Computed values

Crystal  Space group  Case  Functional  Result  experiment
molybdenum sulfide selenide (MoSeS)  C2/m, no. 12  biaxially strained by -1% in the (100) plane  PBE+D3(BJ)  mean atomic volume 18.3 A^3/atom  -
Mn6ZrO8  R-3m  -  DFT-r2SCAN  highest spin magnetic moment among all atomic sites 4.490 μ_B  -
SnSi5  I-4m2, no. 119  -  DFT-PBEsol  calculated direct band gap 0.202 eV  -
cubic LaAlO3  Pm-3m  at 3 GPa  GW (G0W0@PBE)  calculated direct band gap 5.005 eV  LaAlO3 (R-3c) at ambient pressure: band gap 5.6 eV (single crystal, optical measurement)